Calculated properties

We ran ensemble Monte Carlo (on r2SCAN's valleys corrected by HSE06) on B6O13Zn4 [I-43m, #217] and found that its maximum of the electron velocity–field curve is 1.45 10⁷ cm/s, its applied field needed to bring electrons to 90% of their highest drift velocity is 700 kV/cm, its μ_e along the field (Monte Carlo) is 82 cm²/(V s), its average electron energy at 300 kV/cm is 0.087 eV, its electron v_avg from x = 0 to 50 nm under an applied field of 300 kV/cm is 1.003 10⁷ cm/s and its drift velocity of electrons in an electric field of 300 kV/cm is 1.03 10⁷ cm/s.

We ran r2SCAN+rVV10 on GeMgNi [Pnma, #62] and found that its modulus of elasticity in shear is 47 GPa and its elastic modulus is 123 GPa.

When the (10-10) surface of Sc6FeTe2 [P-62m] is calculated with r²SCAN, the surface energy per unit area is 0.79 J m⁻².

Experimentally, AlAsO4 (P3121) has a volume of 13.63 Å³/atom (293 K, diffraction). When AlAsO4 [P3121, #152] is calculated with r²SCAN, the V/N is 13.8 Å³/atom.

We ran the Boltzmann equation for a metal (r2SCAN, scaled by Ziman's formula, with PBEsol's spin-orbit correction) on MoTa2 [I4/mmm, #139] and found that its Ziman resistivity ρ_e-ph at T = 77 K (r²SCAN plus SOC correction, if any) is 2.21 micro-ohm cm.

We ran r²SCAN on Co2Ge [Pnma, #62] and found that its largest local moment is 1.20 μB, its saturation magnetic polarisation J_s is 0.58 T, its abs(P(E_F)) is 45 % and its energy change from FM to the most stable non-FM ordering is 5 meV per magnetic atom.

Measurements on ZnMoO4 (P-1) find a volume of 14.27 Å³/atom (diffraction). When ZnMoO4 [P2/c] is calculated with r2SCAN+rVV10, the V/N is 10.8 Å³/atom.

When Pd5ScTe [P4/mmm, #123] is calculated with r²SCAN, the bulk modulus is 136 GPa.

When the (001) surface plane of GaNbZr [I4/mmm, #139] is calculated with r²SCAN, the surface energy per unit area is 1.62 J m⁻².

When the (11-20) surface of hexagonal Mn3Sn [P63/mmc] is calculated with r²SCAN, the work function φ is 4.14 eV.

When B4La2O9 [P-1, #2] is calculated with r2SCAN+rVV10, the net spin moment is 0.00 Bohr magnetons per atom.

When HgO3V [P-1, #2] is calculated with HSE06, the theoretical lowest direct bandgap is 3.04 eV.